Simulation summary

Au3InBi2 intermetallic in Cmcm, (110) facet
functional: DFT (r2SCAN)
surface energy: 0.58 J/m²

YSc(PO4)2 in I-4m2
functional: DFT (r2SCAN)
shear modulus: 73 GPa
Young's modulus: 190 GPa

CuAuSn intermetallic in I4/mmm
functional: DFT (PBEsol)
average volume per atom: 17.7 A^3/atom

CuGa2AsS2 in I-4m2
functional: DFT (r2SCAN)
enthalpy of formation: -0.59 eV/atom

Ca4AsI5 in C2/m
functional: AFQMC on cohesion (with the RPA's size correction)
cohesive energy from auxiliary-field quantum Monte Carlo: 3.52 eV/atom
correlation fraction of the cohesive energy (E_coh^corr/E_coh): 30 %

AgCuZnGeTe4 in I-4
functional: r2SCAN+rVV10, at 300 K with vibrations
V(300 K) from r2SCAN with phonon contributions: 28.55 A^3/atom

Li3OCl in P6_3/mmc
functional: DFT (r2SCAN)
average volume per atom: 14.5 A^3/atom

InGeTe in R-3m
functional: DFT (r2SCAN)
shear modulus: 14 GPa
Young's modulus: 35 GPa

SrLaFeO4 in I4mm
functional: r2SCAN+U
ρ: 6.04 g/cm3
ΔE vs. competing phases: 11 meV/atom

BaZn2O3 in Immm, no spin
functional: DFT (r2SCAN)
ρ: 6.59 g/cm3
E_coh per atom: 4.28 eV/atom

Y3Sc2Rh3 intermetallic in Cmcm
functional: DFT (r2SCAN)
ρ: 6.24 g/cm3
ΔE vs. competing phases: 29 meV/atom
E_coh per atom: 5.36 eV/atom
N(EF): 0.65 per eV per atom

Al in P6/mmm
functional: DFT (r2SCAN)
shear modulus: 23 GPa
Young's modulus: 60 GPa
experiment: Al (A1 (fcc), Fm-3m): shear modulus = 27.2 GPa (polycrystal); Al (Fm-3m): Young's modulus = 68 GPa (bonding wire)

Cs2HgSiTe4 in I-42m
functional: G0W0 from r2SCAN
minimum direct gap from r²SCAN-based G₀W₀: 2.43 eV
energy of the minimum direct gap above Eg in r²SCAN-based G₀W₀: 0.25 eV

ordered NaAlTe0.5S1.5 in C2
functional: hybrid DFT (HSE06)
theoretical band-gap energy: 4.01 eV

BaSrNiWO6 in F-43m
functional: r2SCAN+U
magnetic moment: 0.00 μB/atom

Sc4SiN3 in P2_1/m, nonmagnetic calculation
functional: hybrid DFT (HSE06)
theoretical band-gap energy: 0.00 eV

NbP in I41md, (102) surface
functional: DFT (r2SCAN)
surface energy: 2.46 J/m²

Fe6Zn intermetallic in R-3m, (11-20) facet
functional: DFT (r2SCAN)
work function: 4.72 eV

GeAs4Te7 in P-3m1
functional: r2SCAN+D4
ρ: 6.26 g/cm3
ΔE vs. competing phases: 27 meV/atom

Fe2TeO6 in Pbcn
functional: r2SCAN+U
enthalpy of formation: -1.49 eV/atom

HgCd2Se2S in Cmc2_1
functional: r2SCAN+rVV10
ρ: 6.21 g/cm3
ΔE vs. competing phases: 29 meV/atom
E_coh per atom: 2.53 eV/atom

titanium selenide Ti3Se4 in Cmm2, (010) facet
functional: DFT (r2SCAN)
remark: perhaps lowered by a distortion
surface energy: 0.50 J/m²

α-GeSe in Pnma
functional: HSE06+D3
average volume per atom: 23.2 A^3/atom
experiment: volume = 22.91 Å³/atom (diffraction)

Co2Pd3 in R-3m
functional: DFT (r2SCAN)
B0: 175 GPa